Calculated properties

Formula  Symmetry  Case  Theory  Remark  Volume [Å³ per atom]  experiment
tetragonal PbTiO3  P4mm  +2.4% biaxial strain in the (001) plane  PET-MAD-S 1.6 (machine-learned potential)  -  12.9  unstrained PbTiO3 (P4mm): volume 12.66 Å³/atom (90 K, diffraction)
BaSr2Mn3O9  P-3m1  -  PBEsol  not the ground state  11.2  -
ReMoS2Se2  P-6m2, No. 187  uniaxial strain ε = -1% along [1-100]  PBE+D3(BJ)  -  17.9  -
AlB5As6  Amm2  -  GFN1-xTB (tight binding)  -  17.4  -